* W2VNbGe4Si4 (Pmma), 2 + 2 superlattice: PBE volume per atom 15 Å^3/atom
* ordered Sn0.5Ge0.5Se (Cm): PET-MAD-S 1.6 (machine-learned potential) volume per atom 26 Å^3/atom
* cubic lanthanum titanium trioxide (Pm-3m): PBE volume per atom 12 Å^3/atom [lab value: volume = 12.05 Å³/atom (diffraction)]
* Zn3CdSeSTe2 (P3m1), 1 + 1 superlattice: LDA volume per atom 25 Å^3/atom
* PdPt3Si4 (Pm): PET-OMat-S (machine-learned potential) volume per atom 15 Å^3/atom
* NbVO4 (I-4m2): CHGNet 0.3.0 (machine-learned potential) volume per atom 13 Å^3/atom
* MgCdHg4Se6 (C2), 1 + 1 superlattice: PBEsol volume per atom 25 Å^3/atom
* rutile germanium dioxide (P42/mnm): PBEsol volume per atom 9 Å^3/atom [lab value: volume = 9.21 Å³/atom (diffraction)]
* cubic barium titanate (Pm-3m): LDA volume per atom 12 Å^3/atom [lab value: volume = 12.86 Å³/atom (diffraction)]
* FeCo2Ni (P4/mmm): MACE-MPA-0 (machine-learned potential) volume per atom 11 Å^3/atom
* ZnCd3Te2Se2 (Pm): Stillinger-Weber (force field) volume per atom 29 Å^3/atom
* GaSc2N3 (Immm): PBE volume per atom 11 Å^3/atom
* GaLi4BSb2 (R-3m), 2 + 2 superlattice: PBE volume per atom 17 Å^3/atom
* silver: PBE volume per atom 18 Å^3/atom [lab value: volume = 16.87 Å³/atom (diffraction)]
* ordered Ga0.5Al0.5Bi (P3m1): PBEsol volume per atom 32 Å^3/atom
* zinc-blende GaAs (F-43m): r2SCAN volume per atom 23 Å^3/atom [lab value: volume = 22.59 Å³/atom (diffraction)]
* PdPtTe4 (P2/m): PET-MAD-S 1.6 (machine-learned potential) volume per atom 26 Å^3/atom
* PtPdSi2 (P21/m), 1 + 1 superlattice: PET-MAD-S 1.6 (machine-learned potential) volume per atom 15 Å^3/atom
* Zn3CdS2Te2 (P3m1): LDA volume per atom 24 Å^3/atom
* HgZnCd2Se2Te2 (Pm), 1 + 1 superlattice: PBE volume per atom 31 Å^3/atom
* Zn2SrBaN2F2 (P4mm), 1 + 1 superlattice: PBE volume per atom 16 Å^3/atom
* Cs2Cd2Br3Cl3 (R-3m), 1 + 1 superlattice: PET-MAD-S 1.6 (machine-learned potential) volume per atom 31 Å^3/atom
* CoCuMn2Ge2 (P-6m2): PET-OMat-S (machine-learned potential) volume per atom 13 Å^3/atom
* Ni2PdCoGe2Si2 (Pm), 1 + 1 superlattice: PET-OMat-S (machine-learned potential) volume per atom 14 Å^3/atom